{"compound": "Sr12HgCo5Si12O42", "space_group": "P1, No. 1", "method": "r²SCAN+U", "remark": "the magnetic order is undecided", "magnetization M [Bohr magnetons per atom]": 0.04}
{"compound": "Ti3GeC2", "space_group": "P63/mmc, No. 194", "method": "GGA-PBEsol", "magnetization M [Bohr magnetons per atom]": 0.00}
{"compound": "TaGe2", "space_group": "P6222, No. 180", "method": "r²SCANh", "magnetization M [Bohr magnetons per atom]": 0.00}
{"compound": "D022 TaNi3", "space_group": "I4/mmm, No. 139", "method": "r²SCAN+rVV10", "magnetization M [Bohr magnetons per atom]": 0.00}
{"compound": "YUPt6", "space_group": "P4/mmm, No. 123", "method": "r²SCAN", "remark": "the magnetic order is undecided", "magnetization M [Bohr magnetons per atom]": 0.20}
{"compound": "Ho3GaTe2", "space_group": "Immm", "method": "r²SCAN+rVV10", "remark": "4f moments left out", "magnetization M [Bohr magnetons per atom]": 0.00}
{"compound": "LiNbWO6", "space_group": "P-421m", "method": "r²SCAN", "magnetization M [Bohr magnetons per atom]": 0.00}
{"compound": "Gd3InSi", "space_group": "I4/mcm", "method": "r²SCAN", "magnetization M [Bohr magnetons per atom]": 0.00}
{"compound": "Ag2NiMnO4", "space_group": "P2/m", "method": "r²SCAN+U", "magnetization M [Bohr magnetons per atom]": 0.00}
{"compound": "BaZnOSe", "space_group": "P63mc", "method": "r²SCAN", "magnetization M [Bohr magnetons per atom]": 0.00}
{"compound": "Sc2PdAl8", "space_group": "P4/mmm, No. 123", "method": "r²SCAN", "magnetization M [Bohr magnetons per atom]": 0.00}
{"compound": "Mg11Rh4In9", "space_group": "Cmmm, No. 65", "method": "r²SCAN", "magnetization M [Bohr magnetons per atom]": 0.00}
{"compound": "BaSrI4", "space_group": "Imma, No. 74", "method": "r²SCAN+rVV10", "magnetization M [Bohr magnetons per atom]": 0.00}
{"compound": "PtGe32Si31", "space_group": "P-43m, No. 215", "method": "r²SCAN", "magnetization M [Bohr magnetons per atom]": 0.00}
{"compound": "Bi6TiO8(PO4)2", "space_group": "C2, No. 5", "method": "r²SCAN+rVV10", "magnetization M [Bohr magnetons per atom]": 0.00}
{"compound": "Mn2FeReO6", "space_group": "P21/c, No. 14", "method": "r²SCAN", "magnetization M [Bohr magnetons per atom]": 0.30, "experiment": "saturation moment per atom 0.5 μB (magnetisation)"}